{"compound": "CuNi3Al4", "space_group": "Cmmm", "method": "PBEsol", "remark": "without LO-TO splitting", "highest-frequency Γ mode without LO–TO splitting [cm-1]": 371}
{"compound": "orthorhombic V2Pd", "space_group": "Fmmm", "method": "PET-OMat-S (machine-learned potential)", "atomic volume [Å^3/atom]": 14.0}
{"compound": "Zr3C2", "space_group": "R3m", "method": "HSE06", "density of states N(E) averaged over approximately E_F ± 0.2 eV [states/eV per atom]": 0.471}
{"compound": "orthorhombic TiNb6Ga", "space_group": "Amm2", "method": "r²SCAN+SOC", "atomic volume [Å^3/atom]": 17.5}
{"compound": "rhombohedral Pt2NiAl3", "space_group": "R3m", "method": "HSE06", "computed band gap [eV]": 0.00}
{"compound": "orthorhombic Ba2Au2Sn", "space_group": "Immm", "system": "ε_biax = +3% in the (100) plane", "method": "r²SCAN+SOC", "atomic volume [Å^3/atom]": 31.3}
{"compound": "tetragonal LuScZnIn", "space_group": "I4/mmm", "method": "r²SCAN", "atomic volume [Å^3/atom]": 21.5}
{"compound": "Zr2GeC", "space_group": "R-3m", "method": "PET-MAD-S 1.6 (machine-learned potential)", "atomic volume [Å^3/atom]": 16.6}
{"compound": "tetragonal PtNiAl2", "space_group": "I-4m2", "method": "optB86b-vdW", "density of states N(E) averaged over approximately E_F ± 0.2 eV [states/eV per atom]": 0.245, "average v_F [10⁵ m/s]": 7.571, "Drude ħω_p (rms average over x, y and z) [eV]": 5.481, "free-carrier plasma energy in the ab plane [eV]": 6.082, "ω_p ∥ c [eV]": 4.020, "orientation-averaged ρλ product [10⁻¹⁶ Ω m²]": 13.70}
{"compound": "trigonal Nb4CP2N", "space_group": "P-3m1", "method": "vdW-DF3-opt2", "atomic volume [Å^3/atom]": 13.5}
{"compound": "WTaC2", "space_group": "Pmm2", "method": "PBEsol", "density of states N(E) averaged over approximately E_F ± 0.2 eV [states/eV per atom]": 0.615, "average v_F [10⁵ m/s]": 3.721}
{"compound": "orthorhombic KRbAg2O4", "space_group": "Amm2", "method": "r²SCAN", "a-axis length [angstrom]": 5.931, "lattice constant b [angstrom]": 4.388, "lattice constant c [angstrom]": 12.30, "mass per unit volume [g/cm3]": 4.193, "mean nearest-neighbor separation [angstrom]": 2.182, "minimum first-shell distance around O [angstrom]": 1.993}
{"compound": "ZnSe", "space_group": "Fm-3m", "method": "r²SCAN", "density of states N(E) averaged over approximately E_F ± 0.2 eV [states/eV per atom]": 0.269, "average v_F [10⁵ m/s]": 4.224, "E − E_ZB [meV/atom]": 321.9}
{"compound": "tetragonal MnTe", "space_group": "P42/mnm", "method": "HSE03", "remark": "not the ground state", "computed band gap [eV]": 1.68, "measured": "MnTe (P63/mmc): band gap = 1.27 eV"}
{"compound": "Pb4SnSTe4", "space_group": "R-3m", "system": "+1% biaxial strain in the (10-10) plane", "method": "PET-OMAD-S (machine-learned potential)", "atomic volume [Å^3/atom]": 31.5}
{"compound": "tetragonal WMo8", "space_group": "I4/mmm", "system": "+3.6% (100) biaxial strain, out-of-plane dimension fixed", "method": "EAM (force field)", "remark": "without LO-TO splitting", "highest-frequency Γ mode without LO–TO splitting [cm-1]": 229}
{"compound": "tetragonal MgCd2S3", "space_group": "I-4m2", "system": "uniaxially strained by +1% along [001]", "method": "r²SCAN", "a-axis length [angstrom]": 4.095, "lattice constant c [angstrom]": 17.52, "mass per unit volume [g/cm3]": 3.903, "mean nearest-neighbor separation [angstrom]": 2.499, "minimum first-shell distance around S [angstrom]": 2.454, "longest S bond length in the first coordination shell [angstrom]": 2.548}
{"compound": "monoclinic Na2ZnPbSeS3", "space_group": "Cm", "method": "B1WC", "computed minimum direct energy gap [eV]": 1.313}
{"compound": "trigonal AsSI", "space_group": "P3m1", "method": "HSE06+D3", "computed minimum direct energy gap [eV]": 2.143}
{"compound": "orthorhombic Al2ZrO5", "space_group": "Cmcm", "system": "ε_biax = -0.5% in the (001) plane", "method": "MACE-MPA-0 (machine-learned potential)", "atomic volume [Å^3/atom]": 11.5}
{"compound": "orthorhombic CrAu5", "space_group": "Cmmm", "system": "ε_biax = -0.75% in the (001) plane", "method": "MACE-MPA-0 (machine-learned potential)", "atomic volume [Å^3/atom]": 17.7}
{"compound": "Ga2Al3P4As", "space_group": "Imm2", "method": "r²SCAN", "computed band gap [eV]": 1.83}
{"compound": "tetragonal Al3W2V", "space_group": "P4/mmm", "method": "HSE06", "remark": "doubtful: the cell isn't fully relaxed", "density of states N(E) averaged over approximately E_F ± 0.2 eV [states/eV per atom]": 0.783}
{"compound": "monoclinic Sr2LuWO6", "space_group": "C2/m", "method": "PBEsol", "wavenumber of the lowest-lying optical phonon at the Brillouin zone centre (negative if imaginary) [cm-1]": 69.55}
{"compound": "hexagonal Ti6AlSb2", "space_group": "P-62m", "method": "vdW-DF-C09", "density of states N(E) averaged over approximately E_F ± 0.2 eV [states/eV per atom]": 0.484}
{"compound": "tetragonal Zr2PdNi3In2", "space_group": "P-4m2", "method": "PBEsol", "bulk elastic modulus [GPa]": 157}
{"compound": "tetragonal CsRbBr2F2", "space_group": "I4mm", "system": "at 1 GPa", "method": "HSE06", "atomic volume [Å^3/atom]": 28.4}
{"compound": "tetragonal Ti2Pt2NiCuAl2", "space_group": "P-4m2", "method": "SG4", "atomic volume [Å^3/atom]": 13.9}
{"compound": "monoclinic CsKLi4LaAcAs4", "space_group": "Cm", "method": "PET-MAD-S 1.6 (machine-learned potential)", "atomic volume [Å^3/atom]": 26.6}
{"compound": "tetragonal Au2TiAl", "space_group": "P4/mmm", "method": "HISS", "net spin moment [μ_B/atom]": 0.30}
{"compound": "tetragonal Ca4SbTe2Cl", "space_group": "I4/mmm", "method": "HSE06", "computed band gap [eV]": 1.97}
{"compound": "cubic ZrIrAgIn", "space_group": "F-43m", "method": "r²SCAN", "wavenumber of the lowest-lying optical phonon at the Brillouin zone centre (negative if imaginary) [cm-1]": 76.90}